Task: estimate the PBEsol result for SnSi3 [P-4m2] (+1.5% (001) biaxial strain).
Answer: shear modulus (Hill average) 46.03 GPa, Young's modulus (Hill average) 113.3 GPa, elastic constant C11 136.3 GPa, elastic constant C12 26.28 GPa and elastic constant C13 48.96 GPa

Task: estimate the PET-OMAD-S (machine-learned potential) result for BeTe [F-43m].
Answer: shear modulus (Hill average) 38.49 GPa, Young's modulus (Hill average) 94.63 GPa, elastic constant C11 94.38 GPa, elastic constant C12 40.22 GPa, elastic constant C44 48.72 GPa and Poisson's ratio (Hill average) 0.229
As measured, BeTe (F-43m) has a C11 of 89 GPa (film, Raman frequencies of folded acoustic phonons).

Task: estimate the PET-OMAD-S (machine-learned potential) result for Al2PdLi [Fm-3m].
Answer: shear modulus (Hill average) 45.42 GPa, Young's modulus (Hill average) 118.8 GPa, elastic constant C11 123.4 GPa, elastic constant C12 92.32 GPa, elastic constant C44 89.63 GPa and Poisson's ratio (Hill average) 0.307

Q: What does PBEsol give for B3N2P [I-4m2]?
A: The shear modulus (Hill average) is 253.5 GPa, the Young's modulus (Hill average) is 581.7 GPa, the elastic constant C11 is 613.1 GPa, the elastic constant C12 is 52.63 GPa and the elastic constant C13 is 144.4 GPa.

Task: estimate the PBE+D3(BJ) result for 1T-SnS2.
Answer: shear modulus (Hill average) 23.49 GPa, Young's modulus (Hill average) 58.05 GPa, elastic constant C11 127.2 GPa, elastic constant C12 33.38 GPa and elastic constant C13 14.44 GPa

Task: estimate the PBE result for rock-salt CsCl.
Answer: shear modulus (Hill average) 6.65 GPa, Young's modulus (Hill average) 17.13 GPa, elastic constant C11 29.89 GPa, elastic constant C12 5.35 GPa and elastic constant C44 4.30 GPa
Experiment gives CsCl (cubic, Pm-3m) a shear modulus of 10 GPa (293 K, polycrystal average from single-crystal data) and a Young's modulus of 25 GPa (293 K, polycrystal average from single-crystal data).

Q: What does PET-OMAD-S (machine-learned potential) give for AlB5N6 [P31m]?
A: The shear modulus (Hill average) is 267.5 GPa, the Young's modulus (Hill average) is 631.3 GPa, the highest zone-centre vibration of the computed cell is 1053 cm⁻¹, the energy of mixing from AlN and BN in the P63mc structure is 134.9 meV/atom, the Poisson's ratio (Hill average) is 0.180 and the Vickers hardness (empirical estimate) is 40.39 GPa.

Task: estimate the MACE-MPA-0 (machine-learned potential) result for Al3CuCo [P3m1].
Answer: shear modulus (Hill average) 80.12 GPa, Young's modulus (Hill average) 200.7 GPa, elastic constant C11 230.8 GPa, elastic constant C12 82.48 GPa, elastic constant C13 75.07 GPa and elastic constant C33 295.0 GPa

Q: What does PET-OMAD-S (machine-learned potential) give for HfTi2N3 [I4/mmm]?
A: The shear modulus (Hill average) is 153.8 GPa, the Young's modulus (Hill average) is 382.5 GPa, the elastic constant C11 is 462.0 GPa, the elastic constant C12 is 204.8 GPa, the elastic constant C13 is 96.75 GPa and the elastic constant C33 is 520.0 GPa.

Task: estimate the PBEsol result for HgCs2O2 [I4/mmm].
Answer: shear modulus (Hill average) 9.68 GPa, Young's modulus (Hill average) 25.69 GPa, elastic constant C11 30.16 GPa, elastic constant C12 16.29 GPa and elastic constant C13 21.35 GPa

Q: What does PBEsol give for AlAs (-1.5% [110] uniaxial strain)?
A: The shear modulus (Hill average) is 39.59 GPa, the Young's modulus (Hill average) is 100.9 GPa, the energy relative to the unstrained cell is 1.763 meV/atom, the uniaxial stress, positive in tension is -1.633 GPa and the Poisson's ratio (Hill average) is 0.275.
Experimentally, unstrained AlAs (F-43m) has a shear modulus of 44 GPa and a Young's modulus of 116 GPa. Experimentally, unstrained AlAs (zincblende, F-43m) has a Poisson's ratio of 0.3.

Task: estimate the PET-MAD-S 1.6 (machine-learned potential) result for B2 GaRu.
Answer: shear modulus (Hill average) 76.90 GPa, Young's modulus (Hill average) 202.9 GPa, elastic constant C11 278.1 GPa, elastic constant C12 141.3 GPa, elastic constant C44 83.18 GPa and Poisson's ratio (Hill average) 0.319

Task: estimate the PET-OMAD-S (machine-learned potential) result for Ag3CuI4 [P-43m].
Answer: shear modulus (Hill average) 7.20 GPa, Young's modulus (Hill average) 20.26 GPa, highest zone-centre vibration of the computed cell 142.8 cm⁻¹, energy of mixing from CuI and AgI in the F-43m structure 3.979 meV/atom, Poisson's ratio (Hill average) 0.407 and longitudinal speed of sound in a polycrystal 2.808 km/s

Q: What does PET-MAD-S 1.6 (machine-learned potential) give for AlB2N2P [I-4m2]?
A: The shear modulus (Hill average) is 160.3 GPa, the Young's modulus (Hill average) is 382.1 GPa, the elastic constant C11 is 430.2 GPa, the elastic constant C12 is 28.56 GPa, the elastic constant C13 is 134.7 GPa and the elastic constant C33 is 417.7 GPa.

Q: What does rigid-ion Morse (force field) give for SnTiMg2O6 [R3]?
A: The shear modulus (Hill average) is 73.75 GPa, the Young's modulus (Hill average) is 191.1 GPa, the highest zone-centre vibration of the computed cell is 772.4 cm⁻¹, the energy of mixing from MgTiO3 and MgSnO3 in the R-3 structure is 1.548 meV/atom, the Poisson's ratio (Hill average) is 0.296 and the longitudinal speed of sound in a polycrystal is 7.358 km/s.

Task: estimate the PET-OMAD-S (machine-learned potential) result for K3Na5S4 [P-43m] (remark: doubtful: the cell is unstable against strain in DFT).
Answer: shear modulus (Hill average) 8.57 GPa, Young's modulus (Hill average) 23.01 GPa, Poisson's ratio (Hill average) 0.343, longitudinal speed of sound in a polycrystal 4.393 km/s, transverse speed of sound in a polycrystal 2.150 km/s and elastic Debye temperature 239.9 K

Q: What does AM05 give for K2CsP [Fm-3m]?
A: The shear modulus (Hill average) is 8.88 GPa, the Young's modulus (Hill average) is 22.74 GPa, the elastic constant C11 is 26.52 GPa, the elastic constant C12 is 12.62 GPa and the elastic constant C44 is 10.46 GPa.

Task: estimate the PBEsol result for B2AlP2Sb [P3m1].
Answer: shear modulus (Hill average) 72.73 GPa, Young's modulus (Hill average) 177.9 GPa, elastic constant C11 204.2 GPa, elastic constant C12 54.00 GPa and elastic constant C13 48.36 GPa

Q: What does PET-OMAD-S (machine-learned potential) give for HgZnY2 [Fm-3m]?
A: The shear modulus (Hill average) is 28.80 GPa, the Young's modulus (Hill average) is 75.34 GPa, the highest zone-centre vibration of the computed cell is 150.7 cm⁻¹, the energy of mixing from YZn and YHg in the Pm-3m structure is 9.520 meV/atom, the Poisson's ratio (Hill average) is 0.308 and the longitudinal speed of sound in a polycrystal is 3.626 km/s.

Q: What does PBEsol give for InGaN2 [P-4m2] (-2% biaxial strain in the (110) plane)?
A: The shear modulus (Hill average) is 71.52 GPa, the Young's modulus (Hill average) is 188.2 GPa, the energy relative to the unstrained cell is 6.653 meV/atom, the mean in-plane stress, positive in tension is -4.037 GPa and the Poisson's ratio (Hill average) is 0.316.

Q: What does PET-OMAD-S (machine-learned potential) give for beta-cristobalite-type GeO2 [I-42d]?
A: The shear modulus (Hill average) is 20.02 GPa, the Young's modulus (Hill average) is 47.94 GPa, the elastic constant C11 is 59.43 GPa, the elastic constant C12 is -5.25 GPa, the elastic constant C13 is 21.57 GPa and the elastic constant C33 is 45.58 GPa.
As measured, GeO2 (amorphous, glass) has a Young's modulus of 43.3 GPa. As measured, GeO2 (amorphous, vitreous) has a shear modulus of 18.9 GPa (77 K).

Q: What does PET-OMAD-S (machine-learned potential) give for rock-salt CaTe [Fm-3m]?
A: The shear modulus (Hill average) is 25.65 GPa, the Young's modulus (Hill average) is 63.93 GPa, the elastic constant C11 is 95.42 GPa, the elastic constant C12 is 15.30 GPa, the elastic constant C44 is 18.88 GPa and the highest zone-centre vibration of the computed cell is 176.1 cm⁻¹.

Task: estimate the MACE-MPA-0 (machine-learned potential) result for WGeC2 [R3m].
Answer: shear modulus (Hill average) 68.37 GPa, Young's modulus (Hill average) 182.7 GPa, elastic constant C11 284.3 GPa, elastic constant C12 102.6 GPa, elastic constant C13 150.6 GPa and elastic constant C33 309.7 GPa

Q: What does PET-OMat-S (machine-learned potential) give for Al2InSb2As [I-4m2]?
A: The shear modulus (Hill average) is 25.83 GPa, the Young's modulus (Hill average) is 65.92 GPa, the elastic constant C11 is 88.68 GPa, the elastic constant C12 is 22.09 GPa, the elastic constant C13 is 37.56 GPa and the elastic constant C33 is 70.39 GPa.

Q: What does PBE give for rock-salt PbTe?
A: The shear modulus (Hill average) is 24.06 GPa, the Young's modulus (Hill average) is 59.85 GPa, the elastic constant C11 is 104.8 GPa, the elastic constant C12 is 6.04 GPa, the elastic constant C44 is 14.20 GPa and the highest zone-centre vibration of the computed cell is 70.80 cm⁻¹.
In experiments on PbTe (Fm-3m), the shear modulus is 22 GPa (cubic, polycrystal, 293 K, isotropic average from single-crystal data), the Young's modulus is 58 GPa, the C11 is 107.2 GPa (302 K, ultrasonic pulse-echo), the C12 is 7.7 GPa (300 K) and the C44 is 13 GPa (rock salt, 300 K).

Q: What does PBEsol give for wurtzite HgS [P63mc]?
A: The shear modulus (Hill average) is 15.68 GPa, the Young's modulus (Hill average) is 43.25 GPa, the elastic constant C11 is 82.42 GPa, the elastic constant C12 is 52.67 GPa, the elastic constant C13 is 43.63 GPa and the elastic constant C33 is 92.52 GPa.

Q: What does PET-OMAD-S (machine-learned potential) give for BPSe4 [I-4]?
A: The shear modulus (Hill average) is 17.15 GPa, the Young's modulus (Hill average) is 42.81 GPa, the elastic constant C11 is 53.14 GPa, the elastic constant C12 is 1.96 GPa, the elastic constant C13 is 26.81 GPa and the elastic constant C33 is 44.58 GPa.

Task: estimate the PBEsol result for zinc-blende ZnS [F-43m] (-1% (001) biaxial strain).
Answer: shear modulus (Hill average) 34.41 GPa, Young's modulus (Hill average) 90.68 GPa, energy relative to the unstrained cell 1.489 meV/atom, Poisson's ratio (Hill average) 0.318 and longitudinal speed of sound in a polycrystal 5.498 km/s
When unstrained ZnS (F-43m) is measured, the Poisson's ratio is 0.28 (multispectral grade). When unstrained ZnS (cubic, F-43m) is measured, the shear modulus is 33 GPa (293 K, polycrystal average from single-crystal data). When unstrained ZnS (sphalerite, F-43m) is measured, the longitudinal speed of sound is 5.31 km/s. When unstrained ZnS (zinc blende, F-43m) is measured, the Young's modulus is 74.5 GPa.

Task: estimate the PET-OMAD-S (machine-learned potential) result for antifluorite Na2Se.
Answer: shear modulus (Hill average) 13.86 GPa, Young's modulus (Hill average) 34.69 GPa, elastic constant C11 42.25 GPa, elastic constant C12 13.82 GPa, elastic constant C44 13.62 GPa and Poisson's ratio (Hill average) 0.252

Task: estimate the PBEsol result for B1 CsBr.
Answer: shear modulus (Hill average) 5.75 GPa, Young's modulus (Hill average) 14.97 GPa, elastic constant C11 30.14 GPa, elastic constant C12 3.88 GPa, elastic constant C44 3.05 GPa and highest zone-centre vibration of the computed cell 75.78 cm⁻¹
In the lab, CsBr (Pm-3m) shows a shear modulus of 8.8 GPa and a Young's modulus of 22.3 GPa (polycrystal, 300 K, Hill average computed from single-crystal elastic constants).

Task: estimate the PET-OMAD-S (machine-learned potential) result for B1 ScAs.
Answer: shear modulus (Hill average) 51.30 GPa, Young's modulus (Hill average) 129.1 GPa, elastic constant C11 205.3 GPa, elastic constant C12 30.86 GPa, elastic constant C44 35.42 GPa and Poisson's ratio (Hill average) 0.258

Task: estimate the PBEsol result for antiperovskite Sr3NSb [Pm-3m] (+0.8% (111) biaxial strain).
Answer: shear modulus (Hill average) 40.41 GPa, Young's modulus (Hill average) 94.62 GPa, energy relative to the unstrained cell 1.155 meV/atom, mean in-plane stress, positive in tension 0.896 GPa and Poisson's ratio (Hill average) 0.171